tetragonal Ru<sub>2</sub>Cu<sub>7</sub>Al<sub>3</sub> (I-4m2), +2% equibiaxial strain in (001)
functional: r2SCAN
average volume per atom: 13 Å3/atom

HfTi7O16 (P1), -1% uniaxial strain along [001]
functional: PET-MAD-S 1.6 (machine-learned potential)
average volume per atom: 11 Å3/atom

orthorhombic Cr<sub>3</sub>B<sub>4</sub> (Immm)
functional: HISS+SOC
average volume per atom: 8 Å3/atom
experiment: volume = 8.20 Å³/atom (diffraction)

C3H5N9 (P-1), +3% biaxial strain in the (001) plane
functional: r²SCAN+D3(BJ)
remark: doubtful: the cell isn't fully relaxed
average volume per atom: 10 Å3/atom
experiment: unstrained C3H5N9 (P-1): volume = 9.92 Å³/atom (150 K, diffraction)

monoclinic HfTi<sub>2</sub>NiSi<sub>4</sub> (Pm)
functional: r2SCAN
average volume per atom: 15 Å3/atom

orthorhombic NbMoAuAl<sub>5</sub> (Pmm2)
functional: r2SCAN
average volume per atom: 16 Å3/atom

rhombohedral Ca<sub>2</sub>Ni<sub>6</sub>SnC (R-3m), -2.4% equibiaxial strain in (0001)
functional: SevenNet-0 (machine-learned potential)
average volume per atom: 15 Å3/atom

monoclinic Ga<sub>3</sub>In<sub>3</sub>P<sub>2</sub>Sb<sub>4</sub> (Cm), +1.5% equibiaxial strain in (001)
functional: r2SCAN
average volume per atom: 29 Å3/atom

anti-K2NiF4-type K<sub>4</sub>OBr<sub>2</sub>, +1% [110] uniaxial strain
functional: PET-MAD-S 1.6 (machine-learned potential)
average volume per atom: 32 Å3/atom
experiment: unstrained K4OBr2 (I4/mmm): volume = 31.25 Å³/atom (diffraction)

tetragonal Rb<sub>2</sub>VSeCl<sub>5</sub> (I4mm)
functional: vdW-DF3-opt1
average volume per atom: 26 Å3/atom

orthorhombic TiCoPtAl (Pmma), -0.75% [010] uniaxial strain
functional: PBEsol
average volume per atom: 14 Å3/atom

rhombohedral CoCr<sub>2</sub>SnO<sub>6</sub> (R3)
functional: r2SCAN
average volume per atom: 10 Å3/atom

Al2Te3 (I41md)
functional: CHGNet 0.3.0+D3(BJ) (machine-learned potential)
average volume per atom: 32 Å3/atom

HfTa2Zn3 (P4/mmm)
functional: PBEsol
average volume per atom: 16 Å3/atom

tetragonal ZrTiZnGa (I-4m2)
functional: LDA
average volume per atom: 16 Å3/atom

cubic Co<sub>2</sub>InGe (Fm-3m)
functional: PBEsol
average volume per atom: 13 Å3/atom

monoclinic La<sub>3</sub>Zn<sub>2</sub>Ga<sub>2</sub> (C2/m)
functional: r2SCAN
average volume per atom: 25 Å3/atom

orthorhombic Ir<sub>2</sub>AlB (Cmcm)
functional: PBEsol
average volume per atom: 12 Å3/atom

trigonal Ce<sub>2</sub>HfO<sub>6</sub> (P-3m1)
functional: r²SCAN+rVV10
average volume per atom: 12 Å3/atom

rhombohedral CrBiTe2 (R-3m), at 1.5 GPa
functional: r2SCAN
average volume per atom: 29 Å3/atom

cubic NiCd<sub>3</sub> (Pm-3m)
functional: r2SCAN
average volume per atom: 18 Å3/atom

Cs2HfClBr5 (I4mm)
functional: PBEsol
average volume per atom: 34 Å3/atom

monoclinic KO<sub>3</sub>I (P2<sub>1</sub>/m)
functional: AM05
average volume per atom: 20 Å3/atom
experiment: KO3I (P1): volume = 17.78 Å³/atom (diffraction)

tetragonal V<sub>5</sub>RuGe<sub>2</sub> (P-4m2), -0.8% [100] uniaxial strain
functional: HSE06
average volume per atom: 13 Å3/atom

orthorhombic Ga<sub>4</sub>AlAs<sub>2</sub>Sb<sub>3</sub> (Imm2)
functional: SevenNet-0+D3(BJ) (machine-learned potential)
average volume per atom: 26 Å3/atom

cubic MnNi<sub>7</sub> (Fm-3m), P = 16 GPa
functional: HSE06
average volume per atom: 10 Å3/atom

rhombohedral LuAlH<sub>6</sub> (R-3m), P = 2 GPa
functional: r2SCAN
average volume per atom: 8 Å3/atom

Ba3RhC3N3 (P63/m), -0.8% uniaxial strain along [11-20]
functional: PET-OMat-S (machine-learned potential)
average volume per atom: 22 Å3/atom

stannite Cu<sub>2</sub>ZnSiTe<sub>4</sub> (I-42m), +2.4% equibiaxial strain in (001)
functional: HSE06
average volume per atom: 27 Å3/atom

Ca3NbAu4 (P4/mmm)
functional: HISS
average volume per atom: 22 Å3/atom

monoclinic WIr<sub>3</sub>Co<sub>2</sub> (C2/m), -1.5% [001] uniaxial strain
functional: PBEsol
average volume per atom: 13 Å3/atom

orthorhombic BaAuGa (Pnma)
functional: r2SCAN
average volume per atom: 26 Å3/atom